Simulation summary

| Formula | Symmetry | Case | Functional | Result | measured |
|---|---|---|---|---|---|
| Gd₂FeIr₃Si₄ | P4̄m2 | - | r²SCAN | modulus of rigidity (G) 111 GPa; modulus of elasticity 275 GPa | - |
| LuAgF₄ | P1̄ | - | HSE06 | theoretical minimum direct band gap 4.43 eV; D_calc 7.75 g/cc; E_compound − E_competing phases 17 meV per atom | - |
| MnFeB₂ | Pmc2₁ | - | PBE | cell volume per atom 8.2 Å³/atom | - |
| KCo₂F₆ | F4̄3m | - | r²SCAN+U | D_calc 3.67 g/cc; E_compound − E_competing phases 35 meV per atom | - |
| Ta₃Nb₄V | Im3̄m | - | r²SCAN | D_calc 11.32 g/cc; E_compound − E_competing phases 51 meV per atom; cohesive energy Ec 6.76 eV atom⁻¹; DOS at EF 1.02 per eV per atom | - |
| Li₂CO₃ | Cm | - | r²SCAN0 | cell volume per atom 9.2 Å³/atom | Li2CO3 (C2/c): volume = 9.73 Å³/atom (diffraction) |
| K₂MnS₂ | Ibam | - | r²SCAN | D_calc 2.46 g/cc; E_compound − E_competing phases -48 meV per atom; cohesive energy Ec 3.52 eV atom⁻¹ | - |
| CoF3 | C2/c | element: Co | r²SCAN+U (U by linear response) | energy gap at the r²SCAN+U level with its own on-site U and no intersite V 3.62 eV | - |
| Na₂ZrBr₆ | P2₁/c | - | G0W0 with the Bethe-Salpeter equation (from r²SCAN) | theoretical G0W0+BSE optical gap 3.64 eV; lowest direct exciton energy (G0W0+BSE) 3.68 eV; theoretical excitonic binding energy entering the optical bandgap 1.50 eV | - |
| MgBeSiO4 | I-4 | - | r²SCAN | enthalpy of formation -2.99 eV atom⁻¹ | - |
| CeCoAl6 | P4/mmm | - | r²SCAN | enthalpy of formation -0.35 eV atom⁻¹ | - |
| YBS3 | Pna21 | - | DD-r²SCANH with spin-orbit coupling | bandgap difference (lowest direct − fundamental, DD-r2SCANH) 0.08 eV | - |
| LiMn2AlTe4 | I-42m | - | r²SCAN+rVV10 | enthalpy of formation -0.61 eV atom⁻¹ | - |
| Ra2MgCl6 | Fm-3m | - | r²SCAN0 | cell volume per atom 26.4 Å³/atom | - |
| KSbSe₂ | C2/c | - | r²SCAN+rVV10 | D_calc 4.12 g/cc; E_compound − E_competing phases -15 meV per atom; cohesive energy Ec 3.09 eV atom⁻¹ | - |
| orthorhombic LaTaO₄ | - | - | PBE | D_calc 7.56 g/cc; E_compound − E_competing phases 10 meV per atom; cohesive energy Ec 7.37 eV atom⁻¹ | - |
| Ag₂SnTe₂ | P4/nmm | - | HSEsol | cell volume per atom 25.3 Å³/atom | - |
| RbTiF₃ | Pm3̄m | - | r²SCAN | theoretical energy band gap 0.82 eV | - |
| MoOF₃ | P4₂/mnm | - | r²SCAN+rVV10 | cell volume per atom 12.8 Å³/atom | - |
| Ti₂OTe₂ | I4/mmm | - | r²SCAN | cell volume per atom 23.5 Å³/atom | - |
| RhSnS | P2₁/c | - | r²SCAN | cell volume per atom 18.8 Å³/atom | - |
| Sc₂Tl | P6₃/mmc | - | PBE | maximum local magnetic moment 0.35 Bohr magnetons; saturation magnetic polarisation Js 0.13 T; magnitude of the spin polarisation P at the Fermi energy 62 %; energy gain of the FM state over the most stable alternative spin configuration 5.1 meV per magnetic atom | - |
| KFeP | P63/mmc | - | r²SCAN | maximum local magnetic moment 2.98 Bohr magnetons; saturation magnetic polarisation Js 0.00 T; energy gain of the FM state over the most stable alternative spin configuration -218 meV per magnetic atom | - |
| CaMnIrO₆ | Fdd2 | - | r²SCAN | magnetic moment per atom 0.00 μB per atom | - |